* rhombohedral silver zirconium chloride (Ag2ZrCl6) in R-3: GW (G0W0@r2SCAN) theoretical band gap 4.6 eV
* rhombohedral AlN4SbSi in R3: DFT (LDA) directionally averaged hole effective mass (harmonic mean) 1.470 m0
* downeyite (O2Se), under 1.5 GPa pressure: HSE06+BSE lowest direct exciton binding energy 0.810 eV, lowest dipole-allowed exciton energy 4.484 eV, photon energy at which the absorption coefficient reaches 10 μm⁻¹ 4.313 eV, optical reflectance for 589 nm light 14.38 %, index of refraction at 589 nm 2.221 [expt.: O2Se (P42/mbc) at ambient pressure: refractive index 1.76 (at 589 nm)]
* tetragonal La-Y-Li-Ag compound La2Y4Li5Ag in I4/mmm: MVS mean density of states in a window of roughly ±0.4 eV centred on EF 1.023 states/eV per atom
* orthorhombic lanthanum bismuth telluride (La2BiTe) in Cmme: DFT (r2SCAN) mean density of states in a window of roughly ±0.4 eV centred on EF 0.520 states/eV per atom
* monoclinic ruthenium oxide (RuO4) in C2/c, under biaxial strain of +2% in the (001) plane: DFT (LDA) theoretical band gap 2.3 eV
* triclinic C3H3N7S3 in P-1: revPBE0 theoretical band gap 2.5 eV
* Co3Ni2Cu in C2/m: DFT (r2SCAN) crystallographic density Dx 9.180 g/cm^3, average distance from each atom to its closest neighbor 2.443 Å, cell length a 8.228 Å, unit-cell edge length b 2.482 Å, c lattice constant 6.974 Å, β (conventional cell) 114.7 deg
* tetragonal silver aluminum titanium telluride (AgAlTiTe4) in I-4: hybrid DFT (HSE06) theoretical band gap 1.4 eV
* Fe3Au5CoNi in Pm: WC total magnetic moment per atom 1.1 μB per atom
* triclinic Mg4S10SeTe in P-1: N12-SX mean density of states in a window of roughly ±0.4 eV centred on EF 0.147 states/eV per atom
* trigonal C2CrN2Nb3 in P3m1: DFT-PBEsol optical reflectance for 589 nm light 47.59 %, index of refraction at 589 nm 3.535, extinction coefficient k at 589 nm 2.532, index of refraction at 193 nm 2.148, extinction coefficient k at 193 nm 2.334
* cubic HfKLaO6Ti in F-43m: DFT (r2SCAN) crystallographic density Dx 6.478 g/cm^3, average distance from each atom to its closest neighbor 2.136 Å, cell length a 8.005 Å, average distance from the Hf site to its 6 nearest neighbors 2.054 Å
* Zr2CoZn in P4/mmm: hybrid DFT (HSE06) (remark: not the ground state; doubtful) theoretical band gap 0.0 eV
* C8H6S2 in P21/c, +0.75% uniaxial strain along [001]: PBEsol+D3(BJ) theoretical minimum vertical band gap 2.726 eV
* tetragonal Mg-Ta-Co-Ga compound MgTaCo4Ga2 in P4/mmm, uniaxially strained by +1.5% along [110]: OFR2 total magnetic moment per atom 0.2 μB per atom
* Sr2Ni2SnSi3 in Cm, +1.5% uniaxial strain along [100], other dimensions held: SG4 mean density of states in a window of roughly ±0.4 eV centred on EF 0.469 states/eV per atom
* tetragonal Ti-Mo-Ru compound TiMoRu2 in P4/mmm, +1.6% biaxial strain in (100), no Poisson relaxation: TPSS (remark: doubtful: the average over energy may be far from the value at the Fermi level itself, and can even change the other way) mean density of states in a window of roughly ±0.2 eV centred on EF 0.775 states/eV per atom
* Ta6Pt7 in R-3m: hybrid DFT (HSE06) mean density of states in a window of roughly ±0.4 eV centred on EF 0.606 states/eV per atom
* tetragonal chromium nickel gold nitride (CrNi2AuN) in P4/mmm: PBEsol+SOC (remark: not the ground state) total magnetic moment per atom 0.5 μB per atom
* rhombohedral magnesium cadmium selenide (MgCdSe2) in R-3m: DFT (r2SCAN) E − E(P-6m2) -15.43 meV per atom
* La5Ag4Si in P4/mmm: DFT (r2SCAN) mean atomic volume 27 Å3/atom
* tetragonal copper hafnium antimonide (CuHf2Sb3) in P-4m2: MACE-MPA-0 (machine-learned potential) mean atomic volume 22 Å3/atom [expt.: volume 22.03 Å³/atom (diffraction)]
* Pr2SeH4 in R-3m: DFT (r2SCAN) total magnetic moment per atom 0.6 μB per atom
* trigonal C4MoSiW2 in P3m1, under biaxial strain of -3% in the (0001) plane: PET-OMat-S (machine-learned potential) mean atomic volume 12 Å3/atom
* orthorhombic Fe-Co-Pt-Ni compound Fe4Co2PtNi3 in Amm2, under 3 GPa pressure: DFT-PBEsol mean density of states in a window of roughly ±0.2 eV centred on EF 0.805 states/eV per atom, degree of spin polarisation around EF -36.34 %, largest on-site spin moment 2.684 Bohr magnetons
* tetragonal Ta-W-Co compound TaW3Co8 in P-4m2: DFT (LDA) (remark: doubtful: it includes the strain energy of another functional's geometry) enthalpy of formation -0.1 eV/atom
* rhombohedral CdIn4SSb4 in R3m: PET-OMat-S (machine-learned potential) lowest zone-center optical phonon frequency (negative if imaginary) 20.20 cm-1
* SrMnIn3 in Pm-3m, +1% uniaxial strain along [001]: DFT (LDA) total magnetic moment per atom 0.0 μB per atom
* monoclinic strontium zinc silicide (Sr3Zn4Si2) in C2/m, under biaxial strain of +1.5% in the (001) plane: DFT (LDA) mean density of states in a window of roughly ±0.2 eV centred on EF 0.412 states/eV per atom, strain energy 3.924 meV per atom, direction-averaged in-plane stress σip (positive for tension) 1.780 GPa
* monoclinic thallium copper manganese chloride (Tl2CuMnCl6) in C2/m, parallel spin alignment: hybrid DFT (HSE06) theoretical band gap 0.0 eV
* monoclinic IN3Pb in P21/m: hybrid DFT (HSE06) median energy of optical transitions 5.743 eV